When tetragonal LaPt2Al2B [P4/mmm] is calculated with MACE-MPA-0 (machine-learned potential), the G_VRH is 23.59 GPa, the VRH-averaged elastic modulus E is 66.34 GPa, the elastic constant C11 is 223.4 GPa, the elastic constant C12 is 76.07 GPa, the elastic constant C13 is 78.81 GPa and the elastic constant C33 is 159.8 GPa.
We ran PBEsol on monoclinic SrSeF6 [C2/m] and found that its ⟨d_NN⟩ is 1.999 Å, its unit cell dimension b is 6.129 Å, its lattice angle β of the conventional cell is 125.1 ° and its average distance from the Se site to its 6 nearest neighbors is 1.941 Å.
When tetragonal NaCuC2 [P4/mmm] is calculated with LDA, the formation energy is 0.50 eV atom⁻¹.
We ran rev-vdW-DF2 on rhombohedral Sb4Se3 [R-3m] (+1% strain applied along the [1-100] axis) and found that its mean atomic volume is 29.3 Å^3/atom.
When orthorhombic Hf2Zr2CN3 [Cmmm] is calculated with HSE06, the average DOS within approximately ±0.2 eV of the Fermi level is 0.236 states/eV per atom.
When Zn (P63/mmc) is measured, the volume is 15.21 Å³/atom (diffraction). When hcp Zn (relaxed from Cmcm) is calculated with r2SCAN+D3(BJ), the mean atomic volume is 14.0 Å^3/atom.
We ran PBEsol on tetragonal VNi2Zn [P4/mmm] and found that its θ_D from the mean sound velocity is 479.8 K.
When tetragonal Th4N4Br3Cl [I4mm] is calculated with PBEsol, the theoretical electronic band gap is 2.34 eV.
When orthorhombic BaAg2Sn2 [Fmmm] is calculated with HSE06, the average DOS within approximately ±0.4 eV of the Fermi level is 0.334 states/eV per atom.
As measured, unstrained Ni2SiO4 (Fd-3m) has a volume of 9.30 Å³/atom (293 K, diffraction). We ran HSE06 on cubic Ni2SiO4 [Fd-3m] (-0.8% (110) biaxial strain) and found that its mean atomic volume is 9.2 Å^3/atom.
We ran optB88-vdW on trigonal WSTe [P-3m1] and found that its average DOS within approximately ±0.2 eV of the Fermi level is 0.363 states/eV per atom.
When monoclinic ZrGe2O6 [Cm] is calculated with HSE06, the theoretical E_g (direct) is 5.631 eV.
We ran HSE12s on monoclinic VPb2Cl6 [C2/m] and found that its largest local magnetic moment (spin contribution) is 2.655 μ_B.
When Cd2HgZnSe4 [Amm2] is calculated with r2SCAN, the mean atomic volume is 27.4 Å^3/atom.
We ran WC on MoCu3 [Pm-3m] (remark: not the ground state) and found that its average DOS within approximately ±0.2 eV of the Fermi level is 1.771 states/eV per atom, its Fermi-surface average of v_F is 1.680 10⁵ m/s, its spin polarization near the Fermi level is -44.33 % and its largest local magnetic moment (spin contribution) is 0.788 μ_B.
When monoclinic MgV2Br6 [C2/m] is calculated with HSE06+D3(BJ) (remark: not the ground state), the formation energy is -1.72 eV atom⁻¹.
When triclinic NaICl [P1] is calculated with r2SCAN, the hole effective mass m_h* harmonically averaged over directions is 0.979 m_e, the G_VRH is 5.21 GPa, the VRH-averaged elastic modulus E is 13.83 GPa, the ν (Hill average) is 0.326 and the longitudinal sound velocity v_l (polycrystalline) is 2.534 km/s.
When Th4N4I3Br [I4mm] is calculated with PBEsol (remark: without LO-TO splitting), the maximum zone-center phonon frequency (no LO-TO splitting) is 658 cm^-1.
We ran LDA on monoclinic TlAlS2 [C2/c] (remark: doubtful: it relaxed to a cell whose proportions differ from the given one's by over 8%) and found that its formation energy is -0.96 eV atom⁻¹.
We ran SOGGA on tetragonal Au2CdZn [P4/mmm] and found that its softest optical mode frequency at q = 0 (negative if unstable) is 65.52 cm^-1.
We ran HSE06 on monoclinic HgMgZn2SeTe3 [Pm] and found that its average bond length from Zn to its 4 closest atoms is 2.646 Å and its average bond length from Mg to its 4 closest atoms is 2.722 Å.
When orthorhombic Na2CdCl4 [Cmmm] is calculated with r2SCAN, the theoretical electronic band gap is 4.62 eV.
We ran rev-vdW-DF2 on tetragonal CuCd2AlS4 [I-4] (remark: without LO-TO splitting) and found that its maximum zone-center phonon frequency (no LO-TO splitting) is 425 cm^-1.
We ran LDA on rhombohedral LuInC3N6 [R3] and found that its average electronic part of the relative permittivity is 4.116, its polarization-averaged long-wavelength refractive index is 2.029 and its Δn (n_e − n_o) is 0.585.
When orthorhombic Ta5Pt [Cmmm] is calculated with rev-vdW-DF2, the average DOS within approximately ±0.4 eV of the Fermi level is 0.827 states/eV per atom.
In the lab, unstrained SrSiO3 (C2/c) shows a volume of 14.92 Å³/atom (293 K, diffraction). When cubic perovskite SrSiO3 (+1.5% strain applied along the [110] axis) is calculated with rigid-ion Morse (force field), the mean atomic volume is 10.5 Å^3/atom.
We ran PBEsol on tetragonal Na2TeO4 [I-42m] and found that its theoretical electronic band gap is 2.72 eV.
We ran WC on tetragonal LiRh2NiC [P4/mmm] (at the lattice parameters of MgRh2NiC) and found that its average DOS within approximately ±0.2 eV of the Fermi level is 0.874 states/eV per atom and its largest local magnetic moment (spin contribution) is 0.000 μ_B.
We ran r2SCAN+SOC on tetragonal Ta2CrFe [P4/mmm] and found that its net magnetization is 0.25 μB/atom.
When trigonal Sc3C2 [P-3m1] (10 GPa) is calculated with r2SCAN, the average DOS within approximately ±0.2 eV of the Fermi level is 0.272 states/eV per atom.
When In2VAsO8 [Amm2] is calculated with r2SCAN, the mean atomic volume is 13.4 Å^3/atom.
We ran r2SCAN on hexagonal Cu3Sn [P6_3/mmc] (+3% (11-20) biaxial strain) (remark: without LO-TO splitting) and found that its maximum zone-center phonon frequency (no LO-TO splitting) is 208 cm^-1.